Simulation summary

Within PBEsol, hexagonal MoP (molybdenum monophosphide) in P63/mmc is found to have an electronic density of states near the Fermi level (within about 0.4 eV) of 0.414 states/eV per atom. The neutral V_Li defect in tetragonal Li2MnF6 (lithium hexafluoromanganate(IV)) in P42/mnm (cell size N_atoms = 36) was studied in PBEsol, where its average outward displacement of the defect's nearest neighbors equals 0.057 Å and its maximum host-atom displacement equals 0.125 Å. rhombohedral InSbTe3 in R3m was studied in optB88-vdW (remark: doubtful), where its electronic density of states near the Fermi level (within about 0.2 eV) equals 0.180 states/eV per atom. Within PBEsol, V substituting for W in HfWO4 in Cmmm (1 in 4) is found to have an energy of substitution of -2.3 eV. orthorhombic MgIn in Amm2 was studied in PBE+D3, where its computed E_g equals 0.0 eV. orthorhombic LaGa2 in Imma was studied in vdW-DF-C09, where its enthalpy of formation equals -0.7 eV/atom. In the lab, LaGa2 (P6/mmm) shows a formation enthalpy of -0.7172 eV/atom (298 K, direct synthesis calorimetry). Within PBE, the neutral V_O defect in tetragonal AgO (argentic oxide) in I41/a (32-atom simulation cell, Ag-rich chemical potentials) (remark: doubtful: it includes the strain energy of another functional's geometry) is found to have an E_f of 0.5 eV. Within LAK, the (100) face of orthorhombic B3NP2 in Imm2 (9.0-Å-thick slab) is found to have a conduction band minimum below the vacuum level of 4.4 eV. Within PBE, the neutral Ti_i defect in rhombohedral TiSiC2 in R3m (28-atom cell, μ_i = μ_i(pure element)) is found to have an E_f of 1.5 eV. Ta substituting for Hf in HfVS4 in P-3m1 (1 in 4) was studied in PBE+D3(BJ), where its energy of substitution equals 1.3 eV. A 2D form of bulk Janus 3R-MoSSe (2 monolayers) was studied in PBE (remark: doubtful), where its IP equals 4.3 eV. Within r2SCAN+rVV10, the (010) face of monoclinic NbWGe2Si2 in Cm (6.6-Å-thick slab) is found to have a work function of 4.6 eV.